When In3PSb2 [I-4m2] is calculated with HSE06, the mean atomic volume is 31.7 A^3/atom.
When CaAgZnAl2 [Imm2] (on the lattice of SrAgZnAl2) is calculated with HSE12s+SOC, the DOS near E_F (about ±0.2 eV) is 0.372 states/eV per atom.
When Fe5Ga [C2/m, no. 12] is calculated with r2SCAN, the magnetic moment is 2.09 Bohr magnetons per atom.
We ran PBEsol on CsKNa2Te2 [P-3m1, no. 164] and found that its ε(0) is 9.4.
We ran LDA on ε-InSe (under 4 GPa pressure) and found that its calculated bandgap energy is 0.31 eV. As measured, InSe (P-6m2) at ambient pressure has a band gap of 1.31 eV (4 K, near-band-edge photoluminescence peak).
We ran SevenNet-0 (machine-learned potential) on ScSbSe [P4/nmm, no. 129] and found that its min. optical phonon freq. at Γ (imag. as negative) is 50.27 1/cm.
When VRu2Si [P4/mmm, no. 123] is calculated with PET-OMAD-S (machine-learned potential), the incompressibility is 266 GPa.
When CsCaInBr2Cl4 [C2, no. 5] is calculated with PBEsol, the G_VRH is 4.46 GPa, the aggregate Young's modulus Y (VRH) is 12.04 GPa, the Hill-averaged Poisson ratio is 0.350, the longitudinal wave speed c_L in a polycrystal is 2.524 km/s and the polycrystalline shear wave velocity is 1.212 km/s.
We ran TASK on InAl2P2Sb [Cm, no. 8] (remark: doubtful) and found that its CBM effective mass is 0.37 m₀.
We ran GFN1-xTB (tight binding) on GeBi2SeTe3 [R3m, no. 160] (under biaxial strain of +3.6% in the (11-20) plane) and found that its strain energy per atom is 17.51 meV/atom and its avg. in-plane stress (+ = tension) is 2.611 GPa.
When Ta5Zr [Cmmm, no. 65] (constrained to the Ta5Nb lattice) is calculated with HSE06 (remark: without LO-TO splitting), the maximum zone-center phonon frequency (no LO-TO splitting) is 187 1/cm.
We ran vdW-DF3-opt1 on ZrTiTe4 [C2/m, no. 12] (under 1 GPa pressure) and found that its DOS near E_F (about ±0.2 eV) is 0.392 states/eV per atom.
When wurtzite CdO [P63mc, no. 186] is calculated with r2SCAN, the cell parameter a is 3.666 Å, the unit-cell edge length c is 5.660 Å, the ρ is 6.474 g/cm³, the avg. NN distance r_NN is 2.200 Å, the shortest center-to-vertex distance in the Cd coordination polyhedron is 2.200 Å and the largest Cd–ligand distance in the first coordination shell is 2.229 Å. In experiments on CdO (cubic, Fm-3m), the density is 8150 kg/m³ (298 K).
When Rh [I4/mmm, no. 139] is calculated with HSE12, the calculated bandgap energy is 0.00 eV. Measurements on Rh (phase not stated) find a band gap of 0 eV (a metal, no gap).
When K2PbBi2 [Ibam, no. 72] is calculated with vdW-DF2, the mean atomic volume is 47.3 A^3/atom.
When orthorhombic NiGe [Pnma, no. 62] (under biaxial strain of -3% in the (001) plane) is calculated with MACE-MPA-0 (machine-learned potential) (remark: without LO-TO splitting), the maximum zone-center phonon frequency (no LO-TO splitting) is 275 1/cm.
We ran r²SCAN+D3(BJ) on Rb4KH5 [R-3m, no. 166] ((0001) plane strained biaxially by -3%, remaining dimensions unchanged) and found that its average ε_∞ is 2.683, its direction-averaged n(0) is 1.638 and its double refraction (n_e − n_o) is 0.003.
When TiAuIn [F-43m, no. 216] is calculated with PET-OMAD-S (machine-learned potential), the incompressibility is 121 GPa.
When NbWSe4 [Cm, no. 8] is calculated with r²SCAN+rVV10, the Se-site bond length averaged over the 3 nearest neighbours is 2.591 Å.
When LiRuAs2O6 [R3, no. 146] is calculated with PBEsol (remark: not the ground state), the G_VRH is 12.94 GPa, the aggregate Young's modulus Y (VRH) is 34.57 GPa, the c11 is 104.9 GPa, the c12 is 46.36 GPa, the c13 is 1.99 GPa and the c33 is 48.23 GPa.
We ran PBEsol on InAlO3 [P21/m, no. 11] and found that its incompressibility is 141 GPa.
We ran BEEF-vdW on Ti3Sn [Pm-3m, no. 221] and found that its mean atomic volume is 18.1 A^3/atom.
We ran r2SCAN on MgHfN2 [I41/amd, no. 141] and found that its formation enthalpy is -1.77 eV per atom.
We ran LDA on B20 RhSi [P213, no. 198] and found that its mean atomic volume is 12.5 A^3/atom. As measured, RhSi (P21/c) has a volume of 13.04 Å³/atom (diffraction).